According to rev-vdW-DF2, NbI₅ (space group P1̄, triclinic) has a lattice parameter a of 6.998 Å, a unit-cell parameter b of 7.579 Å, a length of lattice vector c of 10.301 Å, a lattice angle α of 108.95 degrees, a crystallographic angle β of 90.90 degrees and a lattice angle γ of 116.34 degrees. In experiments on it, a = 7.591, b = 10.322, c = 6.977 Å (X-ray diffraction, on the paper's own axes).

At the B3LYP level, PbVO₃Cl (space group Pnma, orthorhombic) shows a lattice parameter a of 10.961 Å, a unit-cell parameter b of 5.299 Å and a length of lattice vector c of 7.879 Å. Experimentally, PbVO3Cl (Pnma) has a = 10.022, b = 5.288, c = 7.171 Å (single crystal, 153 K, single-crystal X-ray diffraction, on the paper's own axes).

According to r2SCAN meta-GGA, defect chalcopyrite HgGa₂S₄ (space group I4̄, tetragonal) has a lattice parameter a of 5.585 Å and a length of lattice vector c of 10.266 Å. When it is measured, a = 5.507, c = 10.23 Å (tetragonal).

At the optB88-vdW level, zircon-type EuVO₄ shows a lattice parameter a of 7.292 Å and a length of lattice vector c of 6.418 Å. In the lab, it shows a = 7.241, c = 6.368 Å (zircon, 300 K, powder XRD).

At the r2SCAN meta-GGA level, KInSe₂ (space group C2/c, monoclinic) shows a lattice parameter a of 11.541 Å, a unit-cell parameter b of 11.543 Å, a length of lattice vector c of 15.666 Å and a crystallographic angle β of 99.50 degrees.

According to r2SCAN+D4, YB₄ (space group P4/mbm, tetragonal) has a lattice parameter a of 7.083 Å and a length of lattice vector c of 4.004 Å. As measured, it has a = 7.086, c = 4.012 Å (tetragonal).

At the DFT (PBEsol) level, NaCl-type NaBr shows a lattice parameter a of 5.927 Å. In the lab, NaBr (Fm-3m) shows a = 5.95 Å (rock salt, X-ray diffraction).

According to BEEF-vdW, RuIn₃ (space group P4₂/mnm, tetragonal) has a lattice parameter a of 7.138 Å and a length of lattice vector c of 7.403 Å. When it is measured, a = 6.995, c = 7.236 Å (powder X-ray diffraction).

According to DFT (PBEsol), sphalerite-type CuF has a lattice parameter a of 4.765 Å.

At the SCAN level, K₄Ge(P₂S₆)₂ (space group C2/c, monoclinic) shows a lattice parameter a of 12.212 Å, a unit-cell parameter b of 7.877 Å, a length of lattice vector c of 23.310 Å and a crystallographic angle β of 100.27 degrees.

According to vdW-DF2, CsCl-type TmAu has a lattice parameter a of 3.646 Å. Experimentally, it has a = 3.516 Å (diffraction).

According to revPBE, BaGa₂Ge₂O₈ (space group P2₁/c, monoclinic) has a lattice parameter a of 8.951 Å, a unit-cell parameter b of 10.160 Å, a length of lattice vector c of 9.620 Å and a crystallographic angle β of 90.37 degrees.

At the PBE+D3 level, Co₂FeGa (space group Fm3̄m, cubic) shows a lattice parameter a of 5.664 Å. In the lab, it shows a = 5.737 Å (298 K).

According to DFT-LDA, IrS₂ (space group Pnma, orthorhombic) has a lattice parameter a of 19.587 Å, a unit-cell parameter b of 3.558 Å and a length of lattice vector c of 5.569 Å. As measured, IrS2 (Pnma) has a = 19.791, b = 3.567, c = 5.624 Å (diffraction, on the paper's own axes).

According to SCAN, phenacite (Be₂SiO₄) has a lattice parameter a of 12.444 Å and a length of lattice vector c of 8.230 Å. When it is measured, a = 12.472, c = 8.252 Å (phenacite).

According to r2SCAN+rVV10, TbScO₃ (space group Pnma, orthorhombic) has a lattice parameter a of 5.716 Å, a unit-cell parameter b of 7.881 Å and a length of lattice vector c of 5.420 Å. Experimentally, it has a = 5.723 Å (Pbnm b, on the paper's own axes).

According to BLYP, Ba(IO₃)₂·H₂O (space group C2/c, monoclinic) has a lattice parameter a of 14.092 Å, a unit-cell parameter b of 8.432 Å, a length of lattice vector c of 9.199 Å and a crystallographic angle β of 131.78 degrees. When it is measured, b = 7.981 Å (single crystal, 295 K, single-crystal X-ray diffraction, on the paper's own axes).

According to HSE06 hybrid DFT, cubic SrGeO₃ has a lattice parameter a of 3.797 Å.

At the HSE06+D3 level, GdAg₂ (space group I4/mmm, tetragonal) shows a lattice parameter a of 3.680 Å and a length of lattice vector c of 9.164 Å. Experiment gives GdAg2 (I4/mmm) a = 3.726 Å (C11 type).

According to PBE0, MgB4 (space group Pnma) has a lattice parameter a of 5.444 Å, a unit-cell parameter b of 4.371 Å and a length of lattice vector c of 7.419 Å. Experiment gives it a = 5.464, b = 4.428, c = 7.472 Å (diffraction, on the paper's own axes).

At the r2SCAN meta-GGA level, monoclinic WO2 (space group P21/c) shows a lattice parameter a of 5.567 Å, a unit-cell parameter b of 4.913 Å, a length of lattice vector c of 5.677 Å and a crystallographic angle β of 120.75 degrees. Measurements on WO2 (P21/c) find a = 4.86, c = 2.77 Å (distorted rutile, rutile-type tetragonal cell of distorted structure, on the paper's own axes).

At the revPBE level, B₆P (space group R3̄m, rhombohedral) shows a lattice parameter a of 6.019 Å and a length of lattice vector c of 11.913 Å. As measured, B6P (R-3m) has a = 5.989, c = 11.859 Å (powder X-ray diffraction).

According to r2SCAN meta-GGA, YCo₃B₂ (space group P6/mmm, hexagonal) has a lattice parameter a of 5.032 Å and a length of lattice vector c of 2.942 Å. Measurements on it find a = 5.021, c = 3.025 Å (diffraction).

According to DFT (PBEsol), rock-salt LaTe (space group Fm-3m) has a lattice parameter a of 6.390 Å. As measured, it has a = 6.429 Å (NaCl type).